crystal	space group	case	functional	remark	result	experimental value
tetragonal BaThTa4Si4C2	P4/mmm	-	DFT-r2SCAN	-	E_form -0.6 eV per atom	-
hexagonal Mn2Ni3Si(0001) surface	P6_3/mmc	-	DFT-r2SCAN	-	surface energy 2.2 J/m^2	-
orthorhombic ZrIn	Cmcm	slab: large	DFT-r2SCAN	-	fluorine adsorption energy calculated with the r²SCAN functional -1.36 eV	-
h-scandium(III) nitride	P6_3/mmc	-	DFT-r2SCAN	-	atomic volume 13 Å^3/atom	ScN (Fm-3m): volume 11.39 Å³/atom (diffraction)
orthorhombic TiTe5(041) surface	Cmcm	-	r²SCAN+D4	-	work function 4.6 eV	-
cubic nickel ditelluride (NiTe2)	Pa-3	-	DFT-r2SCAN	-	net magnetic moment μ 0.0 μB/atom	-
triclinic Zr4Ta4N11	P-1	He at an interstitial site (He(i))	DFT-r2SCAN	-	change in total magnetization of the cell upon insertion of one He atom 0.00 μ_B	-
GaZrSe	P4/nmm	-	DFT-r2SCAN	-	E_form -1.1 eV per atom	-
B1 magnesium telluride	-	-	r²SCAN+rVV10	-	modulus of rigidity 35 GPa; elastic modulus (E) 86 GPa	-
rhombohedral InAl(BO3)2	R-3	-	DD-r²SCANH with spin-orbit coupling	-	excess of the smallest direct bandgap over the fundamental bandgap at the DD-r2SCANH level 0.06 eV	-
monoclinic KMo2O4F5	C2	-	HSE06+D3	-	calculated E_gap 5.8 eV	-
Sc5Ir4Ga	P4/m	(100) surface	DFT-r2SCAN	-	work function 3.6 eV	-
tetragonal Ni4IrB3(101) surface	I4/mcm	nonmagnetic calculation	DFT-r2SCAN	perhaps lowered by a distortion	surface energy 1.7 J/m^2	-
hexagonal Ti2Si	P6_222	-	DFT-r2SCAN	-	E_form -0.7 eV per atom	-
triclinic Ge10O17	P1	-	DFT-r2SCAN	-	E_form -1.6 eV per atom	-
orthorhombic lead aluminate (PbAl2O4)	Cmcm	-	DFT-r2SCAN	-	high-frequency dielectric constant ε∞ (r2SCAN) 3.68	-
cubic Ni7Pt24Pb	Pm-3m	-	DFT-r2SCAN	-	density ρ 18.66 g/cm3; formation energy with respect to competing phases 36 meV/atom; cohesive energy of the solid 5.44 eV per atom; DOS at the Fermi level 0.98 per eV per atom	-
Pa2Sc6C7	C2/m	-	DFT-r2SCAN	-	E_form -0.6 eV per atom	-
triclinic Sb20S3F54	P1	-	r²SCAN+rVV10	-	E_form -2.4 eV per atom	-
monoclinic Ca2O(O2)	P2/c	-	r²SCAN+rVV10	-	atomic volume 13 Å^3/atom	-
KNbTe2	P-6m2	-	r²SCAN+rVV10	-	modulus of rigidity 31 GPa; elastic modulus (E) 78 GPa	-
La2Co5Ga2	R-3m	(11-26) surface	DFT-r2SCAN	-	surface energy 1.3 J/m^2	-
VP2O7	Fdd2	-	DFT-r2SCAN	-	E_form -2.4 eV per atom	-
cubic CuAu2Zn	Fm-3m	-	DFT-r2SCAN	-	density ρ 14.46 g/cm3; formation energy with respect to competing phases -6 meV/atom; cohesive energy of the solid 3.18 eV per atom; DOS at the Fermi level 0.27 per eV per atom	-
CaIrO3	Pnma	-	DFT-r2SCAN	-	density ρ 8.15 g/cm3; formation energy with respect to competing phases 39 meV/atom; cohesive energy of the solid 5.41 eV per atom; DOS at the Fermi level 0.32 per eV per atom	-
tetragonal CaYNi4Si4	P4mm	-	DFT-r2SCAN	-	modulus of rigidity 68 GPa; elastic modulus (E) 175 GPa	-
tetragonal Sr4Bi2Se	I-42d	-	DFT-HSE06	-	calculated E_gap 1.2 eV	-
orthorhombic CsLaF4	Pnma	-	DFT-r2SCAN	-	atomic volume 18 Å^3/atom	-
tetragonal TbNiIrAs2	P4/nmm	-	DFT-r2SCAN	-	E_form -0.8 eV per atom	-
orthorhombic ThRu2P2	Pnma	-	DFT-r2SCAN	-	calculated E_gap 0.0 eV	-
orthorhombic La3As2Se	Immm	-	DFT-r2SCAN	-	bulk modulus K 71 GPa	-
tetragonal Cs2NiAl4Si2	I4/mmm	-	r²SCAN+rVV10	-	density ρ 3.88 g/cm3; formation energy with respect to competing phases 32 meV/atom; cohesive energy of the solid 3.69 eV per atom; DOS at the Fermi level 0.19 per eV per atom	-